Calculated properties

Compound  Space group  System  Method  Remark  Calculated band gap [eV]  lab value
Nb$_4$Zr$_3$HfN$_8$  P-6m2  -  LDA  -  0.0  -
NbTiO$_4$  Cmmm  (010)-oriented surface, film thickness 6.8 Å  PBEsol  -  0.0  -
D019 InTi$_3$  -  (0001)-oriented surface, film thickness 4.7 Å  PBEsol  -  0.0  -
ordered Ta$_{0.5}$Nb$_{0.5}$N  P-6m2  -  optB88-vdW  -  0.0  -
SnHfO$_4$  Cmmm  (100)-oriented surface, film thickness 13.6 Å  PBE  -  1.5  -
theta-Al$_2$O$_3$  C2/m  (100)-oriented surface, film thickness 22.7 Å  HSE06@PBE  -  6.3  bulk Al2O3 (θ, C2/m): band gap = 7.4 eV
MgZnO2  Cm  (010) surface, 4.9 Å film  PBE  -  2.2  Mg0.5Zn0.5O (alloy): band gap = 4.5 eV (film)
Sb$_2$MnFeO$_6$  R3  -  r2SCAN  not the ground state  0.0  -
β-GaSe  -  2D sheet, 2-layer  HSE06@PBE  -  2.2  GaSe (P63/mmc): band gap = 2.3 eV (film, 3 layers, 77 K, scanning tunnelling spectroscopy)
AlBN$_2$  -  2D sheet  PBEsol  -  3.9  -
V$_2$TiHfO$_8$  Pm  -  PBE  doubtful: the gap is so narrow that the bands may be crossed or inverted  0.1  -
PtSnS$_4$  P2/m  -  HSE06@PBE  -  1.3  -
ZnMgSSe  R3m  (11-20)-oriented surface, film thickness 6.0 Å  HSE06@PBE  -  3.5  -
InGaAl2S6  Cm  (010) surface, 5.5 Å film  PBEsol  -  1.9  -
CuPt-ordered InAlP2  R3m  (11-20) surface, 6.1 Å film  LDA  -  0.6  In0.5Al0.5P (zincblende random alloy, F-43m): smallest direct gap = 2.6 eV (film, low-temperature optical absorption)
Hf$_3$S$_4$Se$_2$  C2/m  2D sheet, number of layers: 1  LDA  -  0.6  -
AuAgI2  R3m  (11-20) surface, 4.6 Å film  PBE0@PBE  -  3.3  -
SiGe  C2/m  (100) surface, 12.8 Å film, hydrogen-capped  AM05  -  0.9  Si0.5Ge0.5 (alloy, amorphous): optical gap = 1.45 eV (film, hydrogenated a-Si,Ge:H, about 50 at.% Ge, glow discharge, Tauc plot)
W2MoSi6  C222  (001) surface, 19.8 Å film  HSEsol  -  0.0  -
NbTa$_5$CN$_2$  P1  -  r2SCAN  -  0.0  -
Zn$_3$Ge  I4/mmm  (100)-oriented surface, film thickness 8.1 Å  PBE  -  0.0  -
CdTe  -  -  HSE06@PBE  -  1.3  band gap = 1.56 eV (bulk)
Al$_4$Ti  C2/m  (100)-oriented surface, film thickness 10.8 Å  r²SCAN+rVV10  -  0.0  -
Ta2NbCN2  P3m1  -  PBEsol  -  0.0  -